Simulation summary

Compound, Space group, Case, Functional, Remark, Result, lab value
antiperovskite Ni₃CdC, -, lattice fixed to that of Ni₃CdN, PBEsol, -, net magnetic moment 0.00 μB/atom, -
gold (Au), Fm3̄m, +1% isotropic strain within the (001) plane, PW91, doubtful, energy relative to the unstrained cell -0.469 meV/atom, -
B1 zinc(II) oxide, -, -, PBEsol, -, shear modulus (Hill average) 69.57 GPa; Young's modulus (Hill average) 185.8 GPa; energy relative to the wurtzite structure 110.5 meV/atom; Poisson's ratio (Hill average) 0.336; longitudinal speed of sound in a polycrystal 6.360 km/s, "ZnO (P63mc): shear modulus 45.5 GPa (298 K, isotropic average from single-crystal elastic constants), Poisson's ratio 0.345 (isotropic average of measured elastic constants), longitudinal speed of sound 5.96 km/s (Voigt-Reuss-Hill average of measured elastic constants); ZnO (hexagonal, P63mc): Young's modulus 122 GPa (polycrystal, 293 K)"
epsilon-hafnium dihydride, -, "(001) biaxial strain, ε_∥ = +1.6%, ε_⊥ = 0", PBEsol, -, "resistivity times mean free path, ρλ (in the basal plane) 19.88 10⁻¹⁶ Ω m²; resistivity times mean free path, ρλ (along c) 18.70 10⁻¹⁶ Ω m²; energy relative to the unstrained cell 4.834 meV/atom; mean in-plane stress, positive in tension 5.500 GPa", -